Computed values

r²SCAN+SOC predicts that La3N2S (space group #164) has a formation energy per atom of -1.86 eV per atom.
DD-r²SCANH gives S_O in zircon-type O4ScV (1/24 substitution) a computed widest DOS gap near the Fermi level EF of 3.902 eV and a computed highest occupied to lowest unoccupied eigenvalue gap of 3.902 eV. In experiments on undoped O4ScV (I41/amd), the optical gap is 3.49 eV (77 K, lowest band of the luminescence excitation spectrum).
HSE06 predicts that MoO4Sr (space group #15) has a computed widest DOS gap near the Fermi level EF of 5.395 eV and a computed highest occupied to lowest unoccupied eigenvalue gap of 5.395 eV.
HSE06 gives Be2HgS4Zn (space group #8) a minimum distance between any two atoms of 2.054 Å.
WC predicts that Cl3MnRb (space group #127) (remark: not the ground state) has a magnetic moment per atom of 1.00 μB/atom.
SevenNet-0+D3(BJ) (machine-learned potential) predicts that KRbSiZn (space group #38) has a V/N of 30.9 A^3/atom.
PET-OMAD-S (machine-learned potential) predicts that Zn2GeTe4 (space group I-42m) has a Hill-averaged shear modulus GH of 18.24 GPa, an E_Hill of 45.49 GPa, a single-crystal elastic constant C11 of 44.42 GPa, a single-crystal elastic constant C12 of 15.88 GPa, a single-crystal elastic constant C13 of 25.74 GPa and a single-crystal elastic constant C33 of 50.87 GPa.
r2SCAN gives V_Y (q = 0) in AsOYZn (space group #166) (32-atom simulation cell) (remark: doubtful: the moment doesn't fit the electron count, so bands are partly filled on this k-mesh) a net spin magnetic moment per cell of 0.623 Bohr magnetons and a maximum site-projected spin moment of 0.045 Bohr magnetons.